At the PBEsol level, Ag7PrO12 [Im-3] (+2.25% strain applied along the [110] axis) shows an atomic volume of 12 A^3/atom.
At the PET-OMat-S (machine-learned potential) level, Bi2LuLa [P4/mmm] shows an atomic volume of 34 A^3/atom.
According to PET-OMat-S (machine-learned potential), Os5Ir [Amm2] has an atomic volume of 14 A^3/atom.
According to TM, FeBe5 [F-43m] (+1.5% strain applied along the [001] axis) has an atomic volume of 8 A^3/atom.
At the MACE-MPA-0+D3(BJ) (machine-learned potential) level, HgZn2S2Te [I-4m2] shows an atomic volume of 24 A^3/atom.
According to mBEEF, TaGe [F-43m] has an atomic volume of 24 A^3/atom.
In experiments on Gd (P63/mmc), the volume is 33.05 Å³/atom (106 K, diffraction). According to MACE-MPA-0 (machine-learned potential), hcp Gd [P63/mmc] has an atomic volume of 33 A^3/atom.
At the r²SCAN level, VPt5 [P4/mmm] shows an atomic volume of 15 A^3/atom.
At the LDA level, AgCu2Sb [P4/mmm] shows an atomic volume of 15 A^3/atom.
According to SevenNet-0 (machine-learned potential), InCo2Nb2 [P4/mbm] (+3% strain applied along the [100] axis) has an atomic volume of 16 A^3/atom.
At the HSE06 level, BaSeP2O8 [C2/m] shows an atomic volume of 14 A^3/atom.
At the PBEsol level, Al5NAs2Bi2 [R3m] shows an atomic volume of 23 A^3/atom.
Measurements on C34H44 (P-1) at ambient pressure find a volume of 8.63 Å³/atom (223 K, diffraction). According to r2SCAN+D3(BJ), C34H44 [P-1] (at 0.5 GPa) (remark: doubtful: the cell isn't fully relaxed) has an atomic volume of 8 A^3/atom.
At the r²SCAN level, ZnGeSe [P3m1] shows an atomic volume of 20 A^3/atom.
At the HSE06 level, Zn4Au5Ge [P4/mmm] (at 16 gigapascals) shows an atomic volume of 15 A^3/atom.
At the r²SCAN level, Zn2AuCdY4 [Pmm2] (+2.25% (100) biaxial strain) shows an atomic volume of 24 A^3/atom.
According to r²SCAN, BiScS3 [R3c] (+2% (0001) biaxial strain) has an atomic volume of 25 A^3/atom.
According to PBEsol, Hf2Rh3 [I4/mmm] has an atomic volume of 16 A^3/atom.
According to SevenNet-l3i5 (machine-learned potential), Ga2Ni3IrRe2 [P-4m2] (remark: doubtful: it relaxed to a cell whose proportions differ from the given one's by over 8%) has an atomic volume of 13 A^3/atom.
As measured, MoN (P63mc) has a volume of 10.01 Å³/atom (diffraction). At the MS2 level, zincblende MoN shows an atomic volume of 12 A^3/atom.
When C8H9NOS (P-1) at ambient pressure is measured, the volume is 10.35 Å³/atom (223 K, diffraction). At the MACE-MPA-0+D3(BJ) (machine-learned potential) level, C8H9NOS [P-1] (at 3 gigapascals) shows an atomic volume of 9 A^3/atom.
At the PET-OMat-S (machine-learned potential) level, FeNaCs2I6 [P-3m1] shows an atomic volume of 45 A^3/atom.
At the r²SCAN level, ZnAg2SiSSe3 [Cm] shows an atomic volume of 23 A^3/atom.
At the MACE-MPA-0 (machine-learned potential) level, GaPd9Sc2 [P4/mmm] shows an atomic volume of 16 A^3/atom.
At the PBEsol level, AuInGeS4 [I-4] shows an atomic volume of 23 A^3/atom.
According to r²SCAN, BiYO4 [I41/amd] has an atomic volume of 16 A^3/atom.
When In2ZnSe4 (I-4) is measured, the volume is 26.60 Å³/atom (diffraction). At the SevenNet-0+D3(BJ) (machine-learned potential) level, In2ZnSe4 [R3m] shows an atomic volume of 26 A^3/atom.
At the PET-OMAD-S (machine-learned potential) level, MoZr2Si2 [P4/mbm] shows an atomic volume of 17 A^3/atom.
According to rev-vdW-DF2, MoV2Te6 [P-6m2] has an atomic volume of 26 A^3/atom.
According to r²SCAN, CoOsBa2O6 [Fm-3m] (remark: not the ground state; doubtful: the cell isn't fully relaxed) has an atomic volume of 13 A^3/atom.
According to PBEsol, Pb2I3Br [P-3m1] has an atomic volume of 34 A^3/atom.
At the PBEsol level, PtCs2As2 [Cmcm] shows an atomic volume of 33 A^3/atom.